{"compound": "ordered AlSb0.25As0.75", "space_group": "P-43m", "method": "r²SCAN+D3(BJ)", "direction-averaged hole mass m_h (harmonic mean) [m_e]": 0.242, "Hill-averaged shear modulus G_H [GPa]": 41.54, "E_Hill [GPa]": 104.6, "highest phonon frequency at q = 0 for the cell used in the calculation [cm⁻¹]": 398.1, "ΔH_mix relative to AlAs (F-43m) and AlSb (F-43m) [meV atom⁻¹]": 32.42, "ν_VRH": 0.259}
{"compound": "HfSeTe", "space_group": "P3m1", "system": "neutral selenium on the tellurium site (Se_Te), supercell size: 27 atoms, reference: pure elements", "method": "r²SCAN+D3(BJ)", "energy of formation [eV]": -0.85}
{"compound": "HfInC2", "space_group": "P2/m", "method": "GGA-PBEsol", "average distance d_avg from Hf to the 6 nearest atoms [angstrom]": 2.310}
{"compound": "Zr2CoNi3Si4", "space_group": "C222", "method": "r²SCAN", "mean atomic volume [A^3/atom]": 13.6}
{"compound": "(100)-oriented LaOs2Si2 surface", "space_group": "I4/mmm", "system": "film 8.4 angstroms in thickness", "method": "BLYP", "remark": "doubtful: it includes the strain energy of another functional's geometry", "specific surface energy [J m⁻²]": 1.51}
{"compound": "(110)-oriented TaAs2 surface", "space_group": "C2/m", "system": "film 9.5 angstroms in thickness", "method": "HSE", "calculated bandgap [eV]": 0.00}
{"compound": "ordered MoS1.5Se0.5", "space_group": "Pm", "system": "two-dimensional crystal, 1 layer thick", "method": "r²SCAN", "remark": "doubtful", "electron affinity [eV]": 4.06}
{"compound": "(111)-oriented fcc Ru surface", "system": "film 6.6 angstroms in thickness", "method": "WC", "remark": "doubtful: it includes the strain energy of another functional's geometry", "specific surface energy [J m⁻²]": 2.59}
{"compound": "Y2Sc4AlInN8", "space_group": "P-1", "method": "DFT-LDA", "remark": "doubtful: it includes the strain energy of another functional's geometry", "formation energy [eV/atom]": -1.75}
{"compound": "ordered Hf0.75Zr0.25O2", "space_group": "P1", "method": "revTPSS", "remark": "doubtful: it includes the strain energy of another functional's geometry", "ΔH_mix relative to HfO2 (Pca21) and ZrO2 (Pca21) [meV atom⁻¹]": 0.431}
{"compound": "(010)-oriented TaVH surface", "space_group": "Fdd2", "system": "film 6.8 angstroms in thickness", "method": "GGA-PBE", "specific surface energy [J m⁻²]": 1.94}
{"compound": "PdAu", "system": "thin (11-20)-oriented layer, t_film ≈ 7 Å, surface ∥ parent {110}_cubic, outermost Pd → Ni", "method": "GGA-PBEsol", "average nearest-neighbour interatomic distance [angstrom]": 2.609, "thickness t measured between outermost atomic centres [angstrom]": 5.574, "d_NN between a substituted site and the rest of the film [angstrom]": 2.458}
{"compound": "gamma-InSe", "space_group": "R3m", "experimental value": "band gap 1.26 eV (300 K, Photoluminescence)", "method": "PBE+D3(BJ)", "calculated bandgap [eV]": 0.25}
{"compound": "In3Sb2As", "space_group": "P3m1", "method": "DFT-LDA", "calculated bandgap [eV]": 0.00}
{"compound": "In3GaAs2Sb2", "space_group": "Pm", "system": "neutral copper in an interstitial position (Cu_i), supercell size: 32 atoms, reference: pure elements", "method": "r²SCAN", "remark": "doubtful: it includes the strain energy of another functional's geometry", "energy of formation [eV]": 0.60}
{"compound": "HfTaS2Se2", "space_group": "P2/m", "system": "two-dimensional crystal, thickness of 2 layers", "method": "PBE+D3(BJ)", "vacuum work function [eV]": 4.96}
{"compound": "(11-20)-oriented ferroelectric LiNbO3 surface", "space_group": "R3c", "system": "film 5.1 angstroms in thickness", "experimental value": "LiNbO3 (R3c): electron affinity 1.5 eV", "method": "r²SCAN", "electron affinity [eV]": 2.58}
{"compound": "(100)-oriented HgTeWO6 surface", "space_group": "P-42_1m", "system": "film 5.3 angstroms in thickness", "method": "GGA-PBE", "electron affinity [eV]": 4.33}
{"compound": "Mo3InTe3", "space_group": "P6_3/m", "system": "tellurium-site selenium (Se_Te), doped with 16.7% selenium", "method": "PBEsol0", "calculated highest occupied to lowest unoccupied eigenvalue gap [eV]": 0.000}
{"compound": "(11-20)-oriented ordered InP0.5As0.5 surface", "space_group": "R3m", "system": "film 4.3 angstroms in thickness", "method": "PW91", "remark": "doubtful: it includes the strain energy of another functional's geometry", "specific surface energy [J m⁻²]": 0.41}
{"compound": "In6P3Sb2As", "space_group": "Cm", "method": "MACE-MPA-0 (machine-learned potential)", "mean atomic volume [A^3/atom]": 30.0}
{"compound": "(100)-oriented Li2AgSb surface", "space_group": "Cmcm", "system": "film 8.1 angstroms in thickness", "method": "HSE06@PBE", "calculated bandgap [eV]": 0.76}
{"compound": "2H-Si0.5Ge0.5", "method": "PET-OMat-S (machine-learned potential)", "mean atomic volume [A^3/atom]": 21.9}
{"compound": "(11-20)-oriented ordered Li2S0.5Se0.5 surface", "space_group": "R-3m", "system": "film 4.2 angstroms in thickness", "method": "DFT-LDA", "remark": "doubtful: it includes the strain energy of another functional's geometry", "specific surface energy [J m⁻²]": 0.52}